Calculated properties

Al8CrW in #12
functional: PET-OMat-S (machine-learned potential)
average volume per atom: 15.1 A^3/atom

silver sulphide (Ag2S) in #19
functional: MACE-MPA-0+D3(BJ) (machine-learned potential)
average volume per atom: 18.0 A^3/atom
measured: Ag2S (P21/c): volume 18.95 Å³/atom (diffraction)

Ga4Se3S in P3m1, -3.6% biaxial strain in the (0001) plane, other dimensions held
functional: SevenNet-l3i5+D3(BJ) (machine-learned potential)
lowest zone-center optical phonon frequency (negative if imaginary): 18.60 cm-1

Al3ScO6 in #146, on the lattice of GaAl3O6
functional: DFT (PBEsol)
average nearest-neighbor distance ⟨d_NN⟩: 1.861 angstrom
average distance from the Sc site to its 6 nearest neighbors: 2.080 angstrom